BaCuB2O5 (C2): calculated and measured properties

Static dielectric constant: calculated: r²SCAN, with HSE06's ε∞ 7.53; revPBE+D3 9.16; B3LYP 8.3; HSE06 8.15; RPBE 11.1; revPBE 10.8; PBEsol 9.27; PBE 9.79; r²SCAN+U, with HSE06's ε∞ 7.51; r²SCAN+rVV10, with HSE06's ε∞ 7.24; PBE0 8.05; HSEsol 7.73; r²SCAN+D4, with HSE06's ε∞ 7.43; LDA 8.92 | lab: 7.3 (ceramic, microwave frequency)
Volume: calculated: revPBE 14.23 Å³/atom; PBE 13.69 Å³/atom; r²SCAN 13.16 Å³/atom; PBEsol 12.99 Å³/atom; r²SCAN+D4 13.02 Å³/atom; r²SCAN+U+rVV10 12.87 Å³/atom; r²SCAN0 12.99 Å³/atom; HSE06+D3 12.78 Å³/atom; r²SCAN+D3 12.94 Å³/atom; RPBE 14.41 Å³/atom; LDA 12.41 Å³/atom; HSE06 13.32 Å³/atom; PBE0 13.3 Å³/atom; BLYP 14.23 Å³/atom | lab: 13.04 Å³/atom (diffraction)